crystal, space group, experiment, theory, volumetric mass density [g/cm^3], mean nearest-neighbor separation [Å], a-axis lattice constant [Å], length of lattice vector b [Å], cell length c [Å], average distance from the As site to its 4 nearest neighbors [Å]
marcasite-type ruthenium diarsenide, "Pnnm, #58", "density 8.364 g/cm³ (loellingite, 298 K), a = 5.41, b = 6.17 Å (on the paper's own axes)", PBEsol, 8.380, 2.434, 5.431, 6.171, 2.967, 2.467